DFT results

- Al6P5As (P3m1): PET-OMAD-S+D3(BJ) (machine-learned potential) frequency of the lowest Γ-point optical mode (negative values denote imaginary frequencies) 51.93 cm⁻¹, lattice thermal conductivity (κxx + κyy + κzz)/3 at 300 K 40.50 W/m·K, in-plane (⊥ c) lattice thermal conductivity at 300 K 46.88 W/m·K, lattice contribution to the c-axis thermal conductivity at 300 K 27.73 W/m·K, average lattice thermal conductivity of the isotopically pure crystal at 300 K 40.50 W/m·K
- orthorhombic VCu (#65): DFT-r2SCAN density of states N(E) averaged over approximately EF ± 0.2 eV 1.057 states/eV per atom, average Fermi velocity 2.808 10⁵ m/s, free-carrier plasma energy averaged over all directions 5.004 eV, bulk resistivity × MFP, directional mean 7.001 10⁻¹⁶ Ω m²
- cubic V3Fe (#223), (001) in-plane biaxial strain of -2.25%, no out-of-plane cell relaxation: DFT-r2SCAN average distance from each atom to its closest neighbor 2.335 Å, shortest bond length from V to its first coordination sphere 2.255 Å, distance from vanadium to the furthest atom in its first coordination sphere 2.805 Å
- tetragonal CeScSi (#139): DFT-HSE06 density of states N(E) averaged over approximately EF ± 0.2 eV 0.358 states/eV per atom, spin polarisation in the vicinity of the Fermi level 49.66 %, maximum atom-resolved spin moment 1.205 μB; vs experiment: CeScSi (P-1): ordered moment 1.51 μB (for Ce, 1.5 K, neutron powder diffraction)
- trigonal CdSnSe (#156): MACE-MPA-0 (machine-learned potential) V/N 27.3 Å3/atom
- β-Sn (I41/amd), -1.2% biaxial strain in the (100) plane: DFT-PBEsol intrinsic resistivity at 300 K 9.1 uOhm cm; vs experiment: unstrained Sn (I41/amd): resistivity 11.5 μΩ cm (293 K, bulk)
- rhombohedral Ba2AuAs (#166): DD-r2SCANH calculated bandgap energy 1.13 eV
- cubic Hg4SSe3 (#215): DFT-PBEsol calculated bandgap energy 0.00 eV
- rhombohedral K2PbSeSO8 (#160): r2SCAN+rVV10 (remark: doubtful: the cell and its end members may not have kept one structure) excess enthalpy over a mechanical mixture of R-3m K2PbS2O8 and R-3m K2PbSe2O8 4.186 meV/atom
- Y3GeC (Pm-3m): r2SCAN-L density of states N(E) averaged over approximately EF ± 0.4 eV 0.429 states/eV per atom
- Y4AsP2Te (Cmmm), on the lattice of Sc4AsP2Te: DFT-r2SCAN frequency of the lowest Γ-point optical mode (negative values denote imaginary frequencies) 101.1 cm⁻¹
- trigonal WMo3Se4Te4 (#156), strained +2.25% in shear between [1-100] and [11-20]: HSE06+D3(BJ) calculated bandgap energy 0.65 eV